First-principles data

In the lab, Au (Fm-3m) shows a C44 of 42 GPa (fcc, 298 K). According to SCAN, face-centered cubic Au has an elastic constant C33 of 179 GPa, an elastic constant C44 of 22.1 GPa and an elastic constant C66 of 22.1 GPa.
At the HSEsol level, L12 ScAl3 (Pm-3m) shows an elastic constant C33 of 204 GPa, an elastic constant C44 of 81.6 GPa and an elastic constant C66 of 81.6 GPa.
According to HSEsol, mullite-type PbAlO(BO3) has an elastic constant C33 of 152 GPa, an elastic constant C44 of 94.9 GPa and an elastic constant C66 of 65.2 GPa.
In experiments on MoSe2 (P63/mmc), the C33 is 54.9 GPa (femtosecond pump-probe), the C44 is 17.75 GPa (Raman spectroscopy) and the C66 is 71 GPa (single crystal, micro-Brillouin light scattering). According to PBE+U, 2H-MoSe2 (P63/mmc) has an elastic constant C33 of 1.8 GPa, an elastic constant C44 of 0.8 GPa and an elastic constant C66 of 50.9 GPa.
At the optB88-vdW level, barite-type BaCrO4 shows an elastic constant C33 of 106 GPa, an elastic constant C44 of 1.8 GPa and an elastic constant C66 of 17.7 GPa.
According to revTPSS, chalcopyrite CuGaTe2 (I-42d) has an elastic constant C33 of 74.4 GPa, an elastic constant C44 of 33.9 GPa and an elastic constant C66 of 34.5 GPa.
As measured, PtSb2 (Pa-3) has a C44 of 59 GPa (pyrite, single crystal, 298 K, ultrasonic pulse-echo). At the rVV10 level, pyrite-type PtSb2 shows an elastic constant C33 of 191 GPa, an elastic constant C44 of 39.5 GPa and an elastic constant C66 of 39.5 GPa.
Experimentally, NaF (Fm-3m) has a C44 of 28.1 GPa (rocksalt). According to r²SCAN+D4, rock-salt NaF (Fm-3m) has an elastic constant C33 of 121 GPa, an elastic constant C44 of 28.9 GPa and an elastic constant C66 of 28.9 GPa.